Calculations on trigonal Ru2Pt5Ge2Si2 (P3m1, No. 156) with MACE-MPA-0 (machine-learned potential) yield an average volume per atom of 15.7 Å^3/atom.

Calculations on monoclinic In2Al5PAs6 (Cm, No. 8) with GGA-PBE yield an average volume per atom of 24.7 Å^3/atom.

With EAM (force field), we obtain for CoPd2Ni (Cmmm) an average volume per atom of 13.2 Å^3/atom.

With PET-OMAD-S (machine-learned potential), we obtain for Ta3Ge4Si2 (C222) an average volume per atom of 15.3 Å^3/atom.

In experiments on ZnAl2O4 (Fd-3m), the volume is 9.46 Å³/atom (diffraction). With rigid-ion Morse (force field), we obtain for gahnite (ZnAl2O4) an average volume per atom of 9.3 Å^3/atom.

With PET-OMAD-S (machine-learned potential), we obtain for hexagonal WPb2 (P6222, No. 180) an average volume per atom of 21.7 Å^3/atom.

Experiment gives Cs2O (R-3m) a volume of 33.10 Å³/atom (diffraction). With GGA-PBEsol, we obtain for anti-CdCl2-type Cs2O an average volume per atom of 33.8 Å^3/atom.

When BNbO4 (I41/amd) is measured, the volume is 8.81 Å³/atom (diffraction). With GGA-PBEsol, we obtain for tetragonal BNbO4 (I41/amd, No. 141) an average volume per atom of 8.8 Å^3/atom.

Calculations on monoclinic Al6As2PSb3 (Cm, No. 8) with GGA-PBEsol yield an average volume per atom of 25.6 Å^3/atom.

With PBE+D3(BJ), we obtain for monoclinic HfTaS2Se2 (Pm, No. 6) an average volume per atom of 21.1 Å^3/atom.

In experiments on TiO2 (P42/mnm), the volume is 10.39 Å³/atom (diffraction). With GGA-PBEsol, we obtain for pyrite-type TiO2 an average volume per atom of 9.5 Å^3/atom.

With SCAN, we obtain for K3NaTe2O6 (P-3) an average volume per atom of 18.1 Å^3/atom.

Calculations on monoclinic InGa2AlSb2As2 (Cm, No. 8) with SevenNet-l3i5 (machine-learned potential) yield an average volume per atom of 28.2 Å^3/atom.

Calculations on trigonal In8Ga4PNSb10 (P3m1, No. 156) with GGA-PBEsol yield an average volume per atom of 30.1 Å^3/atom.

In the lab, Sc3InN (Pm-3m) shows a volume of 17.60 Å³/atom (diffraction). Calculations on inverse perovskite Sc3InN with LDA yield an average volume per atom of 16.7 Å^3/atom.

Calculations on monoclinic SnGe2N4 (P21/m, No. 11) with PET-MAD-S 1.6+D3(BJ) (machine-learned potential) yield an average volume per atom of 13.6 Å^3/atom.

Calculations on ZrWGe2Si2 (Amm2) with PET-OMAD-S (machine-learned potential) yield an average volume per atom of 15.4 Å^3/atom.

Calculations on tetragonal Cd4Te2SeS (P-42m, No. 111) with GGA-PBE yield an average volume per atom of 32.4 Å^3/atom.

With GGA-PBEsol, we obtain for rhombohedral Y2CoAgSb2 (R3m, No. 160) an average volume per atom of 22.2 Å^3/atom.

Calculations on tetragonal CuSnO2 (P4mm, No. 99) with LDA yield an average volume per atom of 14.8 Å^3/atom.

With GGA-PBEsol, we obtain for tetragonal TiHfCN (P4/mmm, No. 123) an average volume per atom of 10.8 Å^3/atom.

Calculations on Mg3H2Cl4 (I4/mmm) with MACE-MPA-0 (machine-learned potential) yield an average volume per atom of 22.4 Å^3/atom.

With PBE+D3(BJ), we obtain for HfTaSe2Te2 (Pm) an average volume per atom of 24.6 Å^3/atom.

With PET-OMAD-S+D3(BJ) (machine-learned potential), we obtain for orthorhombic Li3Bi (Immm, No. 71) an average volume per atom of 16.8 Å^3/atom.